Crystal  Space group  Case  Functional  Remark  Result  experimental value
Br4 Hg1 Ti2  C2/m  -  HSEsol  -  calculated band gap 0.7 eV  -
Ag4 Cu2 Ga1  I4/mmm  -  r2SCAN  -  density 9.034 g/cm³; mean distance to the nearest neighbour 2.683 Å; lattice constant a 5.730 Å; lattice constant c 7.034 Å; mean distance from the Ag site to its 10 nearest neighbours 2.756 Å  -
Mn2AlB2 MAB phase  -  -  HSEsol  doubtful: the run may have ended in a false, metastable or unconverged electronic or spin state  net magnetic moment 0.2 μB per atom  -
CrB-type VB  -  -  PBEsol  -  electron-phonon coupling constant λ 0.183; electrons' mean free path at 300 K 15.37 nm  -
2H-YCuO2  P63/mmc  -  r2SCAN  -  lattice constant a 3.533 Å; lattice constant c 11.33 Å; density 5.002 g/cm³; mean distance to the nearest neighbour 1.927 Å; shortest distance from Y to its first shell of neighbours 2.283 Å; longest distance from Y to its first shell of neighbours 2.283 Å  a = 3.522, c = 11.42 Å (powder)
AgCuGa2O4  P-6m2  -  LDA  -  calculated band gap 0.6 eV  -
Cs2 P2 Sn1  Ibam  -  MACE-MPA-0+D3(BJ) (machine-learned potential)  without LO-TO splitting  highest zone-center phonon frequency 304 cm⁻¹  -
Sn3TeS2Se3  P3m1  -  r²SCAN+D3(BJ)  -  formation energy -0.4 eV per atom  -
CsRb2TaTe4  I-42m  -  HSE06  -  calculated smallest direct gap 2.055 eV  -
BAl2As2Sb  Pm  -  MACE-MPA-0 (machine-learned potential)  -  bulk modulus 77 GPa  -
ordered Mg0.5Cd0.5As2  P2221  periodic 2/2 multilayer  PBEsol  doubtful  static dielectric constant 18  -
Al4 Cu1 Ir2  R-3m  under +1.5% shear between [1-100] and [11-20]  r2SCAN  without LO-TO splitting  highest zone-center phonon frequency 370 cm⁻¹  -
Ga6 Sc1 Zr2  P6/mmm  -  HSE06  doubtful: it includes the strain energy of another functional's geometry  formation energy -0.6 eV per atom  -
Ge2 Nb1 Sb2 Zr1  P4mm  -  r2SCAN  -  formation energy -0.5 eV per atom  -
Al4 Cu1 Rh1  R-3m  -  HSE06  -  calculated band gap 0.0 eV  -
GeO2  I41/amd  -  PBEsol  -  lowest optical phonon at the zone centre (negative if imaginary) 192.7 cm⁻¹; mean electronic relative permittivity 4.091; long-wavelength refractive index (mean over directions) 2.023; birefringence (extraordinary less ordinary index) 0.013  GeO2 (P42/mnm): electronic permittivity 4.1 (in the basal plane); GeO2 (hexagonal, P3121): size of the birefringence 0.04; GeO2 (quartz, P3121): refractive index 1.735